Calculated properties

B2 AuTi was studied in GGA-PBEsol, where its density equals 12.10 g/cm³, its mean distance to the nearest neighbour equals 2.795 Å, its lattice constant a equals 3.227 Å and its mean distance from the Ti site to its 8 nearest neighbours equals 2.795 Å. Measurements on it find a = 3.254 Å (diffraction).
trigonal CuBaSeO6 [P312, no. 149] was studied in r2SCAN meta-GGA, where its density equals 5.047 g/cm³, its mean distance to the nearest neighbour equals 1.908 Å, its lattice constant a equals 4.984 Å, its lattice constant c equals 5.749 Å and its mean distance from the Se site to its 6 nearest neighbours equals 1.795 Å.
Within rev-vdW-DF2, CrTe2 [C2/m] is found to have a density of 6.748 g/cm³, a mean distance to the nearest neighbour of 2.683 Å, a lattice constant a of 6.565 Å, a lattice constant b of 3.795 Å, a lattice constant c of 6.069 Å and a β of the conventional cell of 90.17 °.
Within r²SCAN+rVV10, monoclinic CoAsS3 [C2/m, no. 12] is found to have a density of 4.179 g/cm³, a mean distance to the nearest neighbour of 2.273 Å, a lattice constant a of 5.997 Å, a lattice constant b of 10.28 Å, a lattice constant c of 6.220 Å and a β of the conventional cell of 107.6 °.
monoclinic MoZrTi2S8 [P2/m, no. 10] was studied in rVV10, where its density equals 3.709 g/cm³, its mean distance to the nearest neighbour equals 2.466 Å, its lattice constant a equals 6.029 Å, its lattice constant b equals 3.465 Å, its lattice constant c equals 11.56 Å and its β of the conventional cell equals 90.14 °.
ZrCrN2 [P-6] was studied in r2SCAN meta-GGA, where its density equals 6.563 g/cm³, its mean distance to the nearest neighbour equals 2.013 Å, its lattice constant a equals 5.135 Å, its lattice constant c equals 5.693 Å and its mean distance from the Cr site to its first shell of neighbours equals 2.030 Å.
Within r2SCAN meta-GGA, rhombohedral CuLaS3 [R-3c, no. 167] is found to have a density of 5.059 g/cm³, a mean distance to the nearest neighbour of 2.488 Å, a lattice constant a of 6.908 Å, a lattice constant c of 14.23 Å and a mean distance from the S site to its 2 nearest neighbours of 2.388 Å.
Within r2SCAN meta-GGA, HgTe [F-43m] (-2% biaxial strain in the (110) plane) is found to have a density of 7.821 g/cm³, a mean distance to the nearest neighbour of 2.826 Å, a shortest distance from Te to its first shell of neighbours of 2.826 Å, a longest distance from Te to its first shell of neighbours of 2.835 Å and a strain normal to the (110) plane of 1.909 %. In experiments on unstrained HgTe (F-43m), the density is 8.17 g/cm³.
Within r2SCAN meta-GGA, tetragonal ordered RuMoSi1.5Ge0.5 [P4mm, no. 99] is found to have a density of 8.526 g/cm³, a mean distance to the nearest neighbour of 2.562 Å, a lattice constant a of 2.958 Å and a lattice constant c of 12.26 Å.
Within GGA-PBEsol, monoclinic NiCo4Pt3 [Pm, no. 6] is found to have a density of 14.78 g/cm³, a mean distance to the nearest neighbour of 2.465 Å, a lattice constant a of 5.216 Å, a lattice constant b of 2.627 Å, a lattice constant c of 7.212 Å and a β of the conventional cell of 90.19 °.
InTe3 [Cmcm] was studied in rev-vdW-DF2, where its density equals 6.578 g/cm³, its mean distance to the nearest neighbour equals 3.057 Å, its lattice constant a equals 4.250 Å, its lattice constant b equals 28.20 Å, its lattice constant c equals 4.192 Å and its mean distance from the In site to its 9 nearest neighbours equals 3.442 Å.
orthorhombic H4Hg2P2BrCl [Pmm2, no. 25] was studied in r²SCAN+D3(BJ), where its density equals 4.805 g/cm³, its mean distance to the nearest neighbour equals 1.840 Å, its lattice constant a equals 4.487 Å, its lattice constant b equals 7.515 Å, its lattice constant c equals 5.971 Å and its mean distance from the P site to its 2 nearest neighbours equals 1.407 Å.
Within r2SCAN meta-GGA, tetragonal InMg4Se5 [I4/mmm, no. 139] is found to have a density of 4.676 g/cm³, a mean distance to the nearest neighbour of 2.720 Å, a lattice constant a of 3.922 Å, a lattice constant c of 28.02 Å and a mean distance from the In site to its 6 nearest neighbours of 2.833 Å.
trigonal PtCo2Nb3Si3 [P3m1, no. 156] was studied in r2SCAN meta-GGA, where its density equals 7.853 g/cm³, its mean distance to the nearest neighbour equals 2.454 Å, its lattice constant a equals 3.949 Å, its lattice constant c equals 10.58 Å and its mean distance from the Pt site to its 8 nearest neighbours equals 2.562 Å.
Within GGA-PBEsol, tetragonal Sn2AuCu9 [P4/mmm, no. 123] is found to have a density of 10.33 g/cm³, a mean distance to the nearest neighbour of 2.636 Å, a lattice constant a of 3.812 Å, a lattice constant c of 11.14 Å and a mean distance from the Cu site to its 12 nearest neighbours of 2.672 Å.
Within r2SCAN meta-GGA, CaTiCl5 [C2/c] is found to have a density of 2.347 g/cm³, a mean distance to the nearest neighbour of 2.450 Å, a lattice constant a of 11.12 Å, a lattice constant b of 7.943 Å, a lattice constant c of 9.358 Å and a β of the conventional cell of 114.8 °.
Within GGA-PBEsol, orthorhombic PbPu [Cmmm, no. 65] is found to have a density of 14.16 g/cm³, a mean distance to the nearest neighbour of 3.329 Å, a lattice constant a of 4.760 Å, a lattice constant b of 4.775 Å, a lattice constant c of 4.654 Å and a mean distance from the Pb site to its 2 nearest neighbours of 3.329 Å.
Within r2SCAN meta-GGA, tetragonal Zn2Ag5 [I4/mmm, no. 139] is found to have a density of 9.736 g/cm³, a mean distance to the nearest neighbour of 2.781 Å, a lattice constant a of 2.914 Å, a lattice constant c of 26.91 Å and a mean distance from the Zn site to its 13 nearest neighbours of 2.825 Å.
Within GGA-PBEsol, cubic ordered ZrAs0.25P0.75 [Pm-3m, no. 221] is found to have a density of 6.017 g/cm³, a mean distance to the nearest neighbour of 2.639 Å, a lattice constant a of 5.278 Å and a mean distance from the Zr site to its 6 nearest neighbours of 2.639 Å.
Within r2SCAN meta-GGA, Fe4Ti3Si [Im-3m] is found to have a density of 6.851 g/cm³, a mean distance to the nearest neighbour of 2.496 Å, a lattice constant a of 5.764 Å and a mean distance from the Ti site to its 8 nearest neighbours of 2.496 Å.
La2NdAg [I4/mmm] was studied in GGA-PBEsol, where its density equals 7.524 g/cm³, its mean distance to the nearest neighbour equals 3.287 Å, its lattice constant a equals 5.232 Å, its lattice constant c equals 17.09 Å and its mean distance from the Nd site to its 4 nearest neighbours equals 3.189 Å.
monoclinic SnHf2Se4Te2 [C2/m, no. 12] was studied in r²SCAN+D3(BJ), where its density equals 6.904 g/cm³, its mean distance to the nearest neighbour equals 2.712 Å, its lattice constant a equals 14.97 Å, its lattice constant b equals 3.829 Å, its lattice constant c equals 9.140 Å and its β of the conventional cell equals 106.0 °.
Ge2SnSSe2 [C2] (C2 order with 50% unlike pairs) was studied in r2SCAN meta-GGA, where its density equals 5.164 g/cm³, its mean distance to the nearest neighbour equals 2.588 Å, its lattice constant a equals 6.935 Å, its lattice constant b equals 13.10 Å, its lattice constant c equals 6.926 Å and its β of the conventional cell equals 111.8 °.
Within r²SCAN+D3(BJ), hexagonal Ga2CdSiO6 [P-6m2, no. 187] is found to have a density of 5.433 g/cm³, a mean distance to the nearest neighbour of 1.864 Å, a lattice constant a of 3.285 Å, a lattice constant c of 12.29 Å and a mean distance from the Cd site to its 3 nearest neighbours of 1.897 Å.
trigonal VCaAsO6 [P312, no. 149] was studied in HSE06 hybrid DFT, where its density equals 4.126 g/cm³, its mean distance to the nearest neighbour equals 1.892 Å, its lattice constant a equals 4.904 Å, its lattice constant c equals 5.062 Å and its mean distance from the Ca site to its 6 nearest neighbours equals 2.401 Å.
trigonal Mo2ZrO8 [P-3m1, no. 164] (at p = 4.5 GPa) was studied in rev-vdW-DF2, where its density equals 4.811 g/cm³, its mean distance to the nearest neighbour equals 1.793 Å, its shortest distance from Mo to its first shell of neighbours equals 1.722 Å, its longest distance from Mo to its first shell of neighbours equals 1.793 Å and its change in volume equals -20.50 %. Experimentally, Mo2ZrO8 (monoclinic, C2/c) at ambient pressure has a density of 4.771 g/cm³ (powder, X-ray density, X-ray diffraction).
rhombohedral Al2Cd3Se6 [R3, no. 146] was studied in HSE06 hybrid DFT, where its density equals 4.675 g/cm³, its mean distance to the nearest neighbour equals 2.464 Å, its lattice constant a equals 7.290 Å, its lattice constant c equals 20.03 Å and its mean distance from the Cd site to its 4 nearest neighbours equals 2.648 Å.
Within r2SCAN meta-GGA, rhombohedral Bi6OsO12 [R-3, no. 148] is found to have a density of 9.456 g/cm³, a mean distance to the nearest neighbour of 2.095 Å, a lattice constant a of 10.33 Å and a lattice constant c of 9.328 Å.
Within r2SCAN meta-GGA, orthorhombic CuLaBaS3 [Cmcm, no. 63] is found to have a density of 4.786 g/cm³, a mean distance to the nearest neighbour of 2.580 Å, a lattice constant a of 4.147 Å, a lattice constant b of 13.50 Å, a lattice constant c of 10.81 Å and a mean distance from the La site to its 6 nearest neighbours of 2.872 Å.
Mg5RhZn [P4/mmm] was studied in r2SCAN meta-GGA, where its density equals 3.523 g/cm³, its mean distance to the nearest neighbour equals 2.756 Å, its lattice constant a equals 4.536 Å, its lattice constant c equals 6.640 Å and its mean distance from the Zn site to its 12 nearest neighbours equals 3.042 Å.
orthorhombic RuHfSi [Pnma, no. 62] was studied in r2SCAN meta-GGA, where its density equals 10.84 g/cm³, its mean distance to the nearest neighbour equals 2.550 Å, its lattice constant a equals 6.396 Å, its lattice constant b equals 4.061 Å, its lattice constant c equals 7.259 Å and its mean distance from the Hf site to its 16 nearest neighbours equals 3.046 Å.
orthorhombic Cu3Pt2CoMn2 [Amm2, no. 38] was studied in r2SCAN meta-GGA, where its density equals 11.67 g/cm³, its mean distance to the nearest neighbour equals 2.593 Å, its lattice constant a equals 3.822 Å, its lattice constant b equals 7.375 Å, its lattice constant c equals 7.568 Å and its mean distance from the Cu site to its 12 nearest neighbours equals 2.658 Å.